Crystal & Space group & System & lab value & Theory & Remark & Result \\
\hline
FeSi-type OsSi & P213 & - & - & HSE06 hybrid DFT & doubtful: two programs disagree under PBEsol & extinction coefficient k at 589 nm 0.637; real refractive index (193 nm) 2.885 \\
AuGaTe$_2$ & I$\bar{4}$2d & - & - & r2SCAN meta-GGA & - & density 7.214 g cm⁻³; mean NN distance 2.675 Å; a 6.256 Å; c-axis length 12.28 Å; mean nearest-neighbour (NN) distance of gallium for a coordination number of 4 2.658 Å \\
anatase TiO$_2$ & - & Ti-site Hf, -1% biaxial strain in the (001) plane, 1/10 doping & undoped TiO2 (anatase, I41/amd): band gap 3.3 eV (powder, UV-vis diffuse reflectance) & PBE0 & - & computed largest energy gap near the Fermi level 4.681 eV; computed HOMO-LUMO gap 4.681 eV \\
WPd2Ag & P4/mmm & neutral Ag vacancy, 32-atom cell & - & r2SCAN meta-GGA & - & electronic density of states near the Fermi level (within about 0.4 eV) 0.552 states/eV per atom \\
IrNiSi & F-43m & - & - & HSE06 hybrid DFT & - & electronic density of states near the Fermi level (within about 0.2 eV) 0.323 states/eV per atom; mean Fermi velocity ⟨v$_F$⟩ 8.883 10⁵ m/s \\
HfGe & Fm$\bar{3}$m & - & - & r2SCAN-L & - & mean atomic volume 19.9 A^3/atom \\
FeCo$_3$N$_4$ & P$\bar{4}$3m & - & - & PBEsol+DMFT & - & largest paramagnetic-state d-shell local moment at long times 0.302 Bohr magnetons; maximum equal-time d-shell moment 1.874 Bohr magnetons; quasiparticle mass enhancement 1.492 \\
Ni$_3$Si$_4$ & C2/m & - & - & r2SCAN meta-GGA & - & mean atomic volume 12.5 A^3/atom \\
ScSi2NbO8 & I-4 & neutral Nb vacancy, 48-atom cell & - & HSE06 hybrid DFT & - & computed HOMO-LUMO gap 0.000 eV; total spin magnetic moment of the cell 5 Bohr magnetons; largest local spin magnetic moment μ$_{spin}$ 0.841 Bohr magnetons \\
MnRh$_3$Ga$_2$ & P$\bar{3}$m1 & (11$\bar{2}$0) surface plane, 8.5 Å slab & - & HSE06 hybrid DFT & - & electronic density of states near the Fermi level (within about 0.2 eV) 0.250 states/eV per atom; electron spin polarization in an energy window around E$_F$ -11.22 %; largest local spin magnetic moment μ$_{spin}$ 4.390 Bohr magnetons \\
In$_5$N$_3$As$_2$ & R$\bar{3}$m & (11$\bar{2}$0) surface plane, 5.2 Å slab & - & r2SCAN+D4 & - & CBM depth below vacuum 3.94 eV \\
Ta$_3$Ag$_2$ & I4/mmm & (110) surface plane, 7.1 Å slab & - & r2SCAN meta-GGA & - & electronic density of states near the Fermi level (within about 0.2 eV) 0.642 states/eV per atom \\